PBE predicts that the (110) surface of stishovite (SiO₂) (15.0 Å thick film) has an electron affinity of 4.16 eV. When SiO2 (amorphous) is measured, the electron affinity is 0.9 eV (300 K, approximate).
PBEsol predicts that the zinc-blende Si₀.₅Ge₀.₅(110) surface (H-capped slab of thickness 3.9 Å) has an electron affinity of 2.89 eV.
LDA predicts that a neutral Te-site vacancy (site 5 of 6) in a sheet of Bi₃SbTe₆ (20-atom host supercell) (remark: doubtful) has an electron affinity of 4.51 eV.
LDA gives a freestanding sheet of ScGe₂SbS₅ [P3m1] (1-layer-thick film) (remark: doubtful) an electron affinity of 4.61 eV.
WC gives the ordered K₀.₈Na₀.₂Cl(11-20) surface [R-3m] (6.6 Å thick film) an electron affinity of 0.82 eV.
PBEsol predicts that the Pb₄SSe₂Te(100) surface [C2/m] (7.1 Å thick film) has an electron affinity of 4.94 eV.
PBE gives the AlGa₅N₆(10-10) surface [P31m] (14.4 Å thick film) an electron affinity of 3.96 eV.
HSE06@PBE gives the Ga₃PAs₂(010) surface [Imm2] (11.8 Å thick film) an electron affinity of 3.79 eV.
PBE+D3 gives a sheet of gamma-InSe [R3m] (2 layers) an electron affinity of 4.58 eV. Experiment gives InSe (layered, R3m) an electron affinity of 4.45 eV (few layers).
PBE+D3(BJ) predicts that the In₃Ga₂As₄Sb(100) surface [Imm2] (6.4 Å thick film) has an electron affinity of 4.58 eV.
PBEsol gives the (11-20) surface of AlH3 [R-3c] (11.0 Å film) an electron affinity of 4.53 eV.
optB86b-vdW gives a freestanding sheet of β-GaS (2-layer stack) an electron affinity of 4.04 eV.
LAK predicts that a sheet of BiBr3 has an electron affinity of 4.17 eV.
AM05 predicts that the ordered Mg₀.₅Zn₀.₅O(11-20) surface [R3m] (4.8 Å thick film) has an electron affinity of 2.96 eV.
PBE gives the ordered AlP₀.₇₅As₀.₂₅(11-20) surface [R3m] (3.9 Å thick film) an electron affinity of 3.74 eV.
PBEsol gives the Sn₂CGe(11-20) surface [R3m] (4.0 Å thick film) an electron affinity of 4.00 eV.
PBE gives the ordered In₀.₇₅Ga₀.₂₅Te(100) surface [I-42m] (4.1 Å thick film) an electron affinity of 4.14 eV.
PBE+D4 gives the orthorhombic CsAgCl₂(001) surface (8.7 Å thick film) an electron affinity of 2.75 eV.
PBE predicts that a slab model of the (001) surface of PbS (approx. thickness 15 Å, Sn instead of the outermost Pb) has an electron affinity of 3.93 eV.
PBE predicts that the CdSbS₂Cl(001) surface [Pnma] (6.4 Å thick film) has an electron affinity of 4.39 eV.
HSE06@PBE gives the YTaO₄(100) surface [I-4m2] (6.0 Å thick film) an electron affinity of 3.25 eV.
HSE06@PBE predicts that the rock-salt NaF(001) surface (11.3 Å thick film) has an electron affinity of 0.81 eV.
SCAN gives the wurtzite CdTe(11-20) surface [P6₃mc] (6.9 Å thick film) an electron affinity of 3.52 eV. As measured, CdTe (F-43m) has an electron affinity of 4.28 eV.
PBEsol predicts that the LuF₃(11-20) surface [P-3m1] (5.8 Å thick film) has an electron affinity of 1.80 eV.